1. SrHfS3 [R-3]: HSE12 onset of strong absorption (10 per μm) 3.891 eV, reflectance at 589 nm 17.51 %, refractive index at 589 nm 2.439, extinction coefficient at 589 nm 0.000, refractive index at 193 nm 2.301, extinction coefficient at 193 nm 1.081
2. orthorhombic LiAgAl2Sn2Se8 [Imm2, #44], [001] axis strained uniaxially by +0.5%: evGW0@PBEsol onset of strong absorption (10 per μm) 2.719 eV, reflectance at 589 nm 24.46 %, refractive index at 589 nm 2.909, extinction coefficient at 589 nm 0.353, refractive index at 193 nm 2.126, extinction coefficient at 193 nm 2.324
3. chalcopyrite AgInSe2 [I-42d], +2.4% uniaxial strain along [001], other dimensions held: B1WC onset of strong absorption (10 per μm) 2.164 eV, reflectance at 589 nm 24.75 %, refractive index at 589 nm 2.906, extinction coefficient at 589 nm 0.435, refractive index at 193 nm 2.377, extinction coefficient at 193 nm 1.518 [expt.: unstrained AgInSe2 (chalcopyrite, I-42d): refractive index = 2.62 (at 10600 nm)]
4. tetragonal VPO5 [P4/nmm, #129]: DD-RSH-CAM onset of strong absorption (10 per μm) 5.257 eV, reflectance at 589 nm 9.986 %, refractive index at 589 nm 1.924, extinction coefficient at 589 nm 0.000, refractive index at 193 nm 1.866, extinction coefficient at 193 nm 0.578
5. Ag2GeSTe2 [Cmc21], +1.6% uniaxial strain along [100]: B1WC onset of strong absorption (10 per μm) 1.397 eV, reflectance at 589 nm 30.50 %, refractive index at 589 nm 3.028, extinction coefficient at 589 nm 1.096, refractive index at 193 nm 1.853, extinction coefficient at 193 nm 1.847
6. Tl2SnH5F [I4mm]: r²SCAN onset of strong absorption (10 per μm) 3.415 eV, reflectance at 589 nm 17.70 %, refractive index at 589 nm 2.453, extinction coefficient at 589 nm 0.010, refractive index at 193 nm 1.833, extinction coefficient at 193 nm 1.865
7. NaHO [P4/nmm]: rev-vdW-DF2 onset of strong absorption (10 per μm) 4.495 eV, reflectance at 589 nm 5.135 %, refractive index at 589 nm 1.586, extinction coefficient at 589 nm 0.000, refractive index at 193 nm 1.617, extinction coefficient at 193 nm 0.306 [expt.: NaHO (orthorhombic, Cmcm): refractive index = 1.472 (at 589 nm, greatest principal value)]
8. monoclinic SnSi5N8 [Pm, #6], +2.25% shear, axes [010] and [001]: HSE onset of strong absorption (10 per μm) 5.894 eV, reflectance at 589 nm 10.97 %, refractive index at 589 nm 1.990, extinction coefficient at 589 nm 0.000, refractive index at 193 nm 2.427, extinction coefficient at 193 nm 0.248
9. orthorhombic Nb2O5 [Pnma, #62]: r²SCAN onset of strong absorption (10 per μm) 4.154 eV, reflectance at 589 nm 15.52 %, refractive index at 589 nm 2.300, extinction coefficient at 589 nm 0.000, refractive index at 193 nm 1.937, extinction coefficient at 193 nm 1.289 [expt.: Nb2O5 (B, C2/c): refractive index = 2.64 (at 632.8 nm)]
10. orthorhombic Cd3ZnS3Se [Amm2, #38]: HSE onset of strong absorption (10 per μm) 3.362 eV, reflectance at 589 nm 21.29 %, refractive index at 589 nm 2.710, extinction coefficient at 589 nm 0.082, refractive index at 193 nm 2.923, extinction coefficient at 193 nm 1.497
11. Na2CdSiSe4 [I-42m]: HSE onset of strong absorption (10 per μm) 3.624 eV, reflectance at 589 nm 14.85 %, refractive index at 589 nm 2.254, extinction coefficient at 589 nm 0.000, refractive index at 193 nm 2.123, extinction coefficient at 193 nm 0.993
12. Na2Se5 [C2/m], +1.5% shear strain between [001] and [010]: GGA-PBEsol onset of strong absorption (10 per μm) 0.848 eV, reflectance at 589 nm 48.65 %, refractive index at 589 nm 3.860, extinction coefficient at 589 nm 2.540, refractive index at 193 nm 1.508, extinction coefficient at 193 nm 1.426
13. orthorhombic SO2 [Aea2, #41], [100] axis strained uniaxially by +1.6%: r2SCAN+D3(BJ) onset of strong absorption (10 per μm) 3.823 eV, reflectance at 589 nm 7.854 %, refractive index at 589 nm 1.779, extinction coefficient at 589 nm 0.000, refractive index at 193 nm 1.192, extinction coefficient at 193 nm 0.056 [expt.: SO2 (Aea2): refractive index = 1.48 (film, at 670 nm, 85 K, two-angle laser interferometry)]
14. monoclinic AgTaO3 [C2/m, #12]: PBE0 onset of strong absorption (10 per μm) 5.272 eV, reflectance at 589 nm 12.52 %, refractive index at 589 nm 2.095, extinction coefficient at 589 nm 0.000, refractive index at 193 nm 2.493, extinction coefficient at 193 nm 0.698
15. ZnLuAlSe4 [I-4], at 2 GPa: r²SCAN onset of strong absorption (10 per μm) 3.159 eV, reflectance at 589 nm 25.52 %, refractive index at 589 nm 3.042, extinction coefficient at 589 nm 0.000, refractive index at 193 nm 2.049, extinction coefficient at 193 nm 2.262
16. K3Ca2F7 [I4/mmm]: r²SCAN onset of strong absorption (10 per μm) 8.369 eV, reflectance at 589 nm 2.873 %, refractive index at 589 nm 1.408, extinction coefficient at 589 nm 0.000, refractive index at 193 nm 1.519, extinction coefficient at 193 nm 0.000
17. beta-PbO, [010] axis strained uniaxially by +1%: rev-vdW-DF2 onset of strong absorption (10 per μm) 2.574 eV, reflectance at 589 nm 27.34 %, refractive index at 589 nm 3.192, extinction coefficient at 589 nm 0.021, refractive index at 193 nm 1.711, extinction coefficient at 193 nm 1.662 [expt.: unstrained PbO (massicot, Pbcm): refractive index = 2.61 (at 589 nm)]
18. rhombohedral In2MoWN6 [R3, #146]: mBEEF onset of strong absorption (10 per μm) 2.212 eV, reflectance at 589 nm 38.44 %, refractive index at 589 nm 4.251, extinction coefficient at 589 nm 0.217, refractive index at 193 nm 2.138, extinction coefficient at 193 nm 1.573
19. cubic LiHfPtGa [F-43m, #216]: rSCAN onset of strong absorption (10 per μm) 2.246 eV, reflectance at 589 nm 47.67 %, refractive index at 589 nm 5.461, extinction coefficient at 589 nm 0.038, refractive index at 193 nm 1.883, extinction coefficient at 193 nm 2.912
20. cubic SiCl4 [I-43m, #217], at 1.5 gigapascals: DD-r2SCANH onset of strong absorption (10 per μm) 10.15 eV, extinction coefficient at 589 nm 0.000, extinction coefficient at 193 nm 0.000
21. Rb2KNb3O9 [P3m1]: HSE onset of strong absorption (10 per μm) 5.032 eV, reflectance at 589 nm 12.71 %, refractive index at 589 nm 2.108, extinction coefficient at 589 nm 0.000, refractive index at 193 nm 2.524, extinction coefficient at 193 nm 1.260
22. MgC2 [P42/mnm], +1.6% biaxial strain in the (001) plane, other dimensions held: MGGAC onset of strong absorption (10 per μm) 5.297 eV, reflectance at 589 nm 11.78 %, refractive index at 589 nm 2.045, extinction coefficient at 589 nm 0.000, refractive index at 193 nm 2.667, extinction coefficient at 193 nm 0.839
23. PbZrO3 [R-3c], +3% shear strain between [1-100] and [0001]: r²SCAN onset of strong absorption (10 per μm) 3.863 eV, reflectance at 589 nm 19.26 %, refractive index at 589 nm 2.564, extinction coefficient at 589 nm 0.000, refractive index at 193 nm 2.557, extinction coefficient at 193 nm 1.851 [expt.: unstrained PbZrO3 (Pbam): refractive index = 2.2 (at 589 nm, greatest principal value)]
24. rhombohedral Cd3ZnS4 [R-3m, #166]: GW (G0W0 from r2SCAN) onset of strong absorption (10 per μm) 3.348 eV, reflectance at 589 nm 24.18 %, refractive index at 589 nm 2.935, extinction coefficient at 589 nm 0.008, refractive index at 193 nm 1.669, extinction coefficient at 193 nm 2.118
25. wurtzite GaAs [P63mc], +3.6% shear strain between [0001] and [1-100]: TPSSh onset of strong absorption (10 per μm) 2.571 eV, reflectance at 589 nm 33.08 %, refractive index at 589 nm 3.696, extinction coefficient at 589 nm 0.199, refractive index at 193 nm 1.553, extinction coefficient at 193 nm 2.948 [expt.: unstrained GaAs (zincblende, F-43m): refractive index = 3.6 (single crystal, n0)]
26. Ba3As2S8 [P-3m1]: DFT-LDA onset of strong absorption (10 per μm) 2.851 eV, reflectance at 589 nm 22.96 %, refractive index at 589 nm 2.828, extinction coefficient at 589 nm 0.177, refractive index at 193 nm 2.008, extinction coefficient at 193 nm 2.073
27. tetragonal YAlO2S [P4mm, #99], -2.4% (001) biaxial strain: LAK onset of strong absorption (10 per μm) 5.059 eV, reflectance at 589 nm 12.84 %, refractive index at 589 nm 2.116, extinction coefficient at 589 nm 0.000, refractive index at 193 nm 2.827, extinction coefficient at 193 nm 0.790
28. orthorhombic SnGe3Se3Te [Amm2, #38]: r²SCAN onset of strong absorption (10 per μm) 0.952 eV, reflectance at 589 nm 66.14 %, refractive index at 589 nm 4.931, extinction coefficient at 589 nm 4.804, refractive index at 193 nm 1.226, extinction coefficient at 193 nm 1.891
29. orthorhombic Ca3PSb [Pmmn, #59], cell parameters taken from Sr3PSb: HSE onset of strong absorption (10 per μm) 2.140 eV, reflectance at 589 nm 33.24 %, refractive index at 589 nm 3.674, extinction coefficient at 589 nm 0.407, refractive index at 193 nm 1.073, extinction coefficient at 193 nm 1.694
30. orthorhombic InB3N2P2 [Pmm2, #25], +1.5% (010) biaxial strain: mBJ onset of strong absorption (10 per μm) 1.185 eV, reflectance at 589 nm 32.20 %, refractive index at 589 nm 3.014, extinction coefficient at 589 nm 1.292, refractive index at 193 nm 2.006, extinction coefficient at 193 nm 0.882
31. monoclinic Cu2B2S3Se [Pc, #7], [100] axis strained uniaxially by +3%: sX-LDA onset of strong absorption (10 per μm) 3.614 eV, reflectance at 589 nm 23.73 %, refractive index at 589 nm 2.899, extinction coefficient at 589 nm 0.000, refractive index at 193 nm 2.075, extinction coefficient at 193 nm 1.377
32. Na2AlH5 [P4/mmm]: GGA-PBEsol onset of strong absorption (10 per μm) 4.694 eV, reflectance at 589 nm 9.771 %, refractive index at 589 nm 1.909, extinction coefficient at 589 nm 0.000, refractive index at 193 nm 2.446, extinction coefficient at 193 nm 1.636